Computed values

According to DFT-r2SCAN, a Bi dopant on a S site (site 1 of 2) in ordered MgS0.5Se0.5 (space group #156) (1/8 substitution) has a net spin magnetisation per cell of 1.003 Bohr magnetons and a maximum local spin moment of 0.351 Bohr magnetons.

At the PBE+D3(BJ) level, a sheet of 1T-Nb2CS2 (space group P-3m1) (3 layers) shows an E_vac − E_F of 5.55 eV.

At the DFT-PBEsol level, a sheet of GeBiSbTe4 shows a unit-cell edge length a of 4.218 angstrom, a unit cell dimension b of 7.315 angstrom, a mean nearest-neighbour distance of 2.945 angstrom, a separation of the outermost nuclei along the surface normal of 11.03 angstrom and a mean bond length at the Ge site for 3-fold coordination of 2.803 angstrom.

According to DFT-r2SCAN, Cd4Se3S (space group P-43m) has a harmonic mean of the directional hole effective masses of 0.255 m_0, a shear modulus (VRH average) of 15.64 GPa, a Young's modulus E in the Hill approximation of 42.77 GPa, an energy of mixing ΔE_mix (reference states: CdSe and CdS, both in space group F-43m) of 4.114 meV atom⁻¹, an isotropic Poisson ratio (VRH) of 0.367 and a v_L (polycrystal) of 3.741 km/s.

According to SCAN, the (110) surface of zinc-blende InSb (space group F-43m) (13.9 Å film) has a VBM depth below vacuum of 4.60 eV. Experimentally, it has an ionisation energy of 4.77 eV (single crystal, (110) face, photoelectric threshold).

According to DFT-PBE, neutral antisite Y on the Ta sublattice (site 2 of 2) in LaYTa2O8 (space group #5) (24-atom simulation cell) has a net spin magnetisation per cell of 2 Bohr magnetons and a maximum local spin moment of 0.537 Bohr magnetons.

According to DFT-HSE06, a RbNaTiF6(110) slab (space group #216) (9.0 Å slab) has a VBM depth below vacuum of 9.97 eV.

At the DFT-PBE level, a neutral vacant Se site (site 2 of 2) in ordered In0.25Ga0.75Se0.5S0.5 (space group #156) (32-atom simulation cell) shows a computed largest E_g near the Fermi energy of 0.418 eV and a computed energy separation between the highest filled and lowest empty states of 0.418 eV.

According to PET-MAD-S 1.6 (machine-learned potential), γ-CuBr (space group F-43m) has a shear modulus (VRH average) of 11.07 GPa, a Young's modulus E in the Hill approximation of 31.04 GPa, an elastic stiffness coefficient c11 of 60.23 GPa, an elastic stiffness coefficient c12 of 48.89 GPa, an elastic stiffness coefficient c44 of 17.29 GPa and an isotropic Poisson ratio (VRH) of 0.402. When it is measured, the C11 is 43.5 GPa, the C12 is 34.9 GPa and the C44 is 14.7 GPa.

At the DFT-PBE level, a 1T-platinum ditelluride(10-10) slab (7.0 Å slab) shows a computed band gap of 0.00 eV. Measurements on PtTe2 (1T monolayer, P-3m1) find a band gap of 0.51 eV (monolayer, film, scanning tunneling spectroscopy).

At the SevenNet-l3i5+D3(BJ) (machine-learned potential) level, an ultrathin sheet of BiGaCS (space group #160) (1L nanosheet) shows a cleavage energy E_cl of 0.36 J/m^2.

At the HSE06@PBE level, an ultrathin sheet of ordered AlSe0.5S0.5 (space group #186) (2-layer-thick film) (remark: doubtful) shows an electron affinity (EA) of 3.94 eV.